DFT results

compound & space group & method & result & lab value \\
\hline
Ag2HgMnCl6 & R3 & HSE06 & calculated band gap 2.51 eV & - \\
CsCuH₂ & R3̄m, #166 & r2SCAN & mean Cs Bader volume 37.3 Å³; mean Cu Bader volume 16.1 Å³; mean H Bader volume 9.6 Å³ & - \\
defect stannite ZnIn₂Se₄ & - & r2SCAN+rVV10 & calculated minimum direct energy gap 1.34 eV & ZnIn2Se4 (I-42m): band gap 1.82 eV (film, 293 K, optical absorption) \\
KCr2Cl6 & P-31m & r2SCAN+U+rVV10 & ab-plane hole mass 18 m_e; effective hole mass along the crystallographic c axis 15 m_e & - \\
Ta₃Ru₄Ge & Pmmm, #47 & r2SCAN & mean ε2 over 800–2500 nm (interband only, no Drude term) 24 & - \\
InIrO₄ & I4₁md, #109 & r2SCAN & dip position in the reflection spectrum 680 nm; reflectivity at the bottom of the spectral dip 14 % & - \\
C₂₄H₃₀F₈N₂O₆ & P1̄, #2 & r2SCAN+rVV10 & formation energy per atom -0.45 eV atom⁻¹ & - \\
Ga₂CrSbO₈ & Cmmm, #65 & r2SCAN+U & highest spin moment in any atom-centred sphere 1.12 μ_B & - \\